Compound; Symmetry; Case; Method; Remark; Result; experiment
Fe3ZnN; Pm-3m, cubic; -; MACE-MPA-0 (machine-learned potential); -; "VRH shear modulus G 79.55 GPa; modulus of elasticity (Hill average) 205.7 GPa; single-crystal elastic constant C11 273.1 GPa; single-crystal elastic constant C12 111.4 GPa; single-crystal elastic constant C44 78.70 GPa; Poisson's ratio (Hill) 0.293"; -
ordered GaP0.5As0.25Sb0.25; Pmm2, orthorhombic; -; GFN1-xTB (tight binding); -; "VRH shear modulus G 29.81 GPa; modulus of elasticity (Hill average) 77.21 GPa; Poisson's ratio (Hill) 0.295; empirical-model Hv 4.502 GPa; vL (polycrystal) 4.731 km s⁻¹; polycrystalline shear wave velocity 2.552 km s⁻¹"; -
hexagonal-diamond germanium; P6_3/mmc, hexagonal; relaxed from the hexagonal diamond structure; GFN1-xTB (tight binding); -; "VRH shear modulus G 30.49 GPa; modulus of elasticity (Hill average) 79.85 GPa; single-crystal elastic constant C11 113.5 GPa; single-crystal elastic constant C12 55.85 GPa; single-crystal elastic constant C13 40.57 GPa; single-crystal elastic constant C33 127.5 GPa"; Ge (Fd-3m): shear modulus 55 GPa (polycrystal, 298 K), Young's modulus 129 GPa
Fe3Co2Pt7; P-4m2, tetragonal; -; EAM (force field); -; "VRH shear modulus G 68.08 GPa; modulus of elasticity (Hill average) 186.7 GPa; single-crystal elastic constant C11 300.7 GPa; single-crystal elastic constant C12 215.5 GPa; single-crystal elastic constant C13 213.9 GPa; single-crystal elastic constant C33 290.0 GPa"; -
In3Ga2P5; R3m; -; SevenNet-0 (machine-learned potential); -; "VRH shear modulus G 26.59 GPa; modulus of elasticity (Hill average) 69.54 GPa; single-crystal elastic constant C11 96.96 GPa; single-crystal elastic constant C12 42.42 GPa; single-crystal elastic constant C13 40.30 GPa; single-crystal elastic constant C33 102.5 GPa"; -
Mn3AuZn2; P-3m1, trigonal; -; SevenNet-l3i5 (machine-learned potential); -; "VRH shear modulus G 26.47 GPa; modulus of elasticity (Hill average) 73.53 GPa; single-crystal elastic constant C11 169.2 GPa; single-crystal elastic constant C12 89.83 GPa; single-crystal elastic constant C13 69.11 GPa; single-crystal elastic constant C33 200.0 GPa"; -
MgBi2TiS6; R3; -; PET-OMat-S (machine-learned potential); -; "VRH shear modulus G 22.78 GPa; modulus of elasticity (Hill average) 59.80 GPa; single-crystal elastic constant C11 91.73 GPa; single-crystal elastic constant C12 47.59 GPa; single-crystal elastic constant C13 34.20 GPa; single-crystal elastic constant C33 71.08 GPa"; -
zinc-blende aluminum antimonide; -; -; PBE; -; "VRH shear modulus G 28.75 GPa; modulus of elasticity (Hill average) 72.25 GPa; single-crystal elastic constant C11 76.48 GPa; single-crystal elastic constant C12 35.94 GPa; single-crystal elastic constant C44 36.34 GPa"; shear modulus 31.9 GPa, Young's modulus 83 GPa (polycrystal, 298 K), C11 89.39 GPa (sphalerite, 300 K, ultrasonic wave propagation), C12 43.4 GPa, C44 40.76 GPa (zinc blende, 300 K)
GaAlP2; P3m1; on the lattice of GaAlAs2; PET-MAD-S 1.6 (machine-learned potential); -; "VRH shear modulus G 44.53 GPa; modulus of elasticity (Hill average) 103.3 GPa; single-crystal elastic constant C11 115.9 GPa; single-crystal elastic constant C12 25.33 GPa; single-crystal elastic constant C13 11.29 GPa; single-crystal elastic constant C33 127.9 GPa"; -
MnFeNi2; Pmmm, orthorhombic; -; MACE-MPA-0 (machine-learned potential); -; "VRH shear modulus G 88.96 GPa; modulus of elasticity (Hill average) 223.6 GPa; highest phonon frequency at q = 0 for the cell used in the calculation 271.9 cm⁻¹; Poisson's ratio (Hill) 0.257; vL (polycrystal) 5.762 km s⁻¹; polycrystalline shear wave velocity 3.297 km s⁻¹"; -
Hf3ZrC3As; Pmmm, orthorhombic; -; MACE-MPA-0 (machine-learned potential); -; "VRH shear modulus G 124.2 GPa; modulus of elasticity (Hill average) 306.9 GPa; Poisson's ratio (Hill) 0.235; vL (polycrystal) 5.819 km s⁻¹; polycrystalline shear wave velocity 3.424 km s⁻¹; Debye temperature from elastic constants 463.8 K"; -
Fe2CoNi; R-3m, rhombohedral; -; PET-OMat-S (machine-learned potential); -; "VRH shear modulus G 47.84 GPa; modulus of elasticity (Hill average) 131.0 GPa; single-crystal elastic constant C11 255.9 GPa; single-crystal elastic constant C12 135.1 GPa; single-crystal elastic constant C13 96.72 GPa; single-crystal elastic constant C33 331.6 GPa"; -
ZrSn4S8Se2; P3m1, trigonal; -; PET-MAD-S 1.6+D3(BJ) (machine-learned potential); -; "VRH shear modulus G 22.50 GPa; modulus of elasticity (Hill average) 56.66 GPa; single-crystal elastic constant C11 126.6 GPa; single-crystal elastic constant C12 39.85 GPa; single-crystal elastic constant C13 12.83 GPa; single-crystal elastic constant C33 38.31 GPa"; -
Na2AgI3; P-3m1, trigonal; -; MACE-MPA-0 (machine-learned potential); -; "VRH shear modulus G 7.63 GPa; modulus of elasticity (Hill average) 20.26 GPa; single-crystal elastic constant C11 29.75 GPa; single-crystal elastic constant C12 16.63 GPa; single-crystal elastic constant C13 13.96 GPa; single-crystal elastic constant C33 28.03 GPa"; -
CuPt-ordered GaP0.5As0.5; R3m, rhombohedral; same cell size and shape as Al2PAs; GFN1-xTB (tight binding); -; "VRH shear modulus G 37.90 GPa; modulus of elasticity (Hill average) 99.99 GPa; single-crystal elastic constant C11 150.8 GPa; single-crystal elastic constant C12 67.29 GPa; single-crystal elastic constant C13 58.76 GPa; single-crystal elastic constant C33 158.2 GPa"; -
FeInO3; R32; -; MACE-MPA-0 (machine-learned potential); not the ground state; "VRH shear modulus G 66.50 GPa; modulus of elasticity (Hill average) 176.2 GPa; single-crystal elastic constant C11 270.9 GPa; single-crystal elastic constant C12 144.5 GPa; single-crystal elastic constant C13 108.1 GPa; single-crystal elastic constant C33 251.5 GPa"; -
YSc2AlN4; P2/m, monoclinic; -; LDA; -; "VRH shear modulus G 144.9 GPa; modulus of elasticity (Hill average) 354.3 GPa; Poisson's ratio (Hill) 0.223; vL (polycrystal) 9.131 km s⁻¹; polycrystalline shear wave velocity 5.452 km s⁻¹; Debye temperature from elastic constants 804.1 K"; -
CuPt-ordered Ga0.5Al0.5As; R3m, rhombohedral; -; r2SCAN+D4; -; "VRH shear modulus G 46.55 GPa; modulus of elasticity (Hill average) 116.0 GPa; Poisson's ratio (Hill) 0.247; empirical-model Hv 7.028 GPa; vL (polycrystal) 5.525 km s⁻¹"; -
MnCo3; P4/mmm, tetragonal; -; PET-OMat-S (machine-learned potential); -; "VRH shear modulus G 74.17 GPa; modulus of elasticity (Hill average) 190.8 GPa; single-crystal elastic constant C11 194.7 GPa; single-crystal elastic constant C12 128.6 GPa; single-crystal elastic constant C13 125.1 GPa; single-crystal elastic constant C33 189.6 GPa"; -
fcc nickel; -; -; MEAM (force field); -; "VRH shear modulus G 93.11 GPa; modulus of elasticity (Hill average) 239.8 GPa; single-crystal elastic constant C11 261.7 GPa; single-crystal elastic constant C12 151.1 GPa; single-crystal elastic constant C44 132.0 GPa"; shear modulus 76 GPa (fcc), Young's modulus 200 GPa (annealed), C11 250 GPa (298 K), C12 155 GPa (single crystal, mean of published measurements), C44 118.5 GPa (single crystal, magnetically saturated)
GaBAs2; P-4m2, tetragonal; -; r2SCAN; -; "VRH shear modulus G 73.32 GPa; modulus of elasticity (Hill average) 176.6 GPa; single-crystal elastic constant C11 204.8 GPa; single-crystal elastic constant C12 28.84 GPa; single-crystal elastic constant C13 59.00 GPa"; -
tausonite (strontium titanate); -; -; PW91; -; "VRH shear modulus G 114.4 GPa; modulus of elasticity (Hill average) 281.1 GPa; single-crystal elastic constant C11 325.7 GPa; single-crystal elastic constant C12 96.27 GPa; single-crystal elastic constant C44 114.1 GPa"; shear modulus 117 GPa (perovskite, isotropic aggregate), Young's modulus 267 GPa, C11 316 GPa (cubic perovskite), C12 102.5 GPa (cubic perovskite, single crystal, 295 K), C44 123.6 GPa (cubic, single crystal)
CoPtPdNi; P4mm, tetragonal; -; PET-OMat-S (machine-learned potential); -; "VRH shear modulus G 83.54 GPa; modulus of elasticity (Hill average) 215.4 GPa; single-crystal elastic constant C11 316.1 GPa; single-crystal elastic constant C12 79.16 GPa; single-crystal elastic constant C13 130.4 GPa; single-crystal elastic constant C33 226.1 GPa"; -
simple cubic tin; -; -; PET-OMat-S (machine-learned potential); -; "VRH shear modulus G 15.47 GPa; modulus of elasticity (Hill average) 41.83 GPa; single-crystal elastic constant C11 120.8 GPa; single-crystal elastic constant C12 10.20 GPa; single-crystal elastic constant C44 4.03 GPa"; "Sn (β (tetragonal), I41/amd): shear modulus 20.6 GPa; Sn (β, I41/amd): Young's modulus 50 GPa"
ordered YSc0.5Ga0.5N2; P2/m, monoclinic; -; PET-MAD-S 1.6 (machine-learned potential); -; "VRH shear modulus G 96.69 GPa; modulus of elasticity (Hill average) 244.1 GPa; Poisson's ratio (Hill) 0.262; vL (polycrystal) 7.225 km s⁻¹; polycrystalline shear wave velocity 4.103 km s⁻¹; Debye temperature from elastic constants 583.7 K"; -
rhombohedral potassium niobate; R3m, rhombohedral; -; PBEsol; -; "VRH shear modulus G 46.63 GPa; modulus of elasticity (Hill average) 125.3 GPa; Poisson's ratio (Hill) 0.343; vL (polycrystal) 6.474 km s⁻¹; polycrystalline shear wave velocity 3.164 km s⁻¹; Debye temperature from elastic constants 451.9 K"; -
wurtzite GaAs; P63mc; -; Tersoff (force field); -; "VRH shear modulus G 39.21 GPa; modulus of elasticity (Hill average) 99.87 GPa; total energy per atom referenced to the zinc-blende (B3) structure 0.00 meV per atom; Poisson's ratio (Hill) 0.274; empirical-model Hv 5.920 GPa; vL (polycrystal) 4.864 km s⁻¹"; "GaAs (F-43m): Poisson's ratio 0.25, Knoop hardness 731 kgf/mm² (298 K), longitudinal speed of sound 5150 m/s; GaAs (phase not stated): shear modulus 46.6 GPa (isotropic average); GaAs (zincblende, F-43m): Young's modulus 120 GPa"
ScLuO3; P3m1, trigonal; -; PBEsol; -; "VRH shear modulus G 39.19 GPa; modulus of elasticity (Hill average) 109.2 GPa; single-crystal elastic constant C11 288.1 GPa; single-crystal elastic constant C12 171.1 GPa; single-crystal elastic constant C13 117.5 GPa; single-crystal elastic constant C33 202.7 GPa"; -
Li3As (lithium arsenide); Fm-3m, cubic; -; LDA; -; "VRH shear modulus G 39.66 GPa; modulus of elasticity (Hill average) 92.94 GPa; single-crystal elastic constant C11 71.43 GPa; single-crystal elastic constant C12 35.06 GPa; single-crystal elastic constant C44 66.37 GPa"; -
PtCoCuAl; P4mm, tetragonal; -; PET-OMat-S (machine-learned potential); -; "VRH shear modulus G 56.62 GPa; modulus of elasticity (Hill average) 152.5 GPa; single-crystal elastic constant C11 196.5 GPa; single-crystal elastic constant C12 144.1 GPa; single-crystal elastic constant C13 156.2 GPa; single-crystal elastic constant C33 185.7 GPa"; -
InGa3Sb4; P-4m2; -; PET-MAD-S 1.6 (machine-learned potential); -; "VRH shear modulus G 26.01 GPa; modulus of elasticity (Hill average) 65.68 GPa; single-crystal elastic constant C11 85.44 GPa; single-crystal elastic constant C12 17.56 GPa; single-crystal elastic constant C13 34.71 GPa; single-crystal elastic constant C33 70.32 GPa"; -
SnSSe; P3m1, trigonal; same cell size and shape as ZrSSe; rev-vdW-DF2; -; "VRH shear modulus G 22.83 GPa; modulus of elasticity (Hill average) 58.41 GPa; single-crystal elastic constant C11 132.9 GPa; single-crystal elastic constant C12 40.31 GPa; single-crystal elastic constant C13 21.22 GPa"; -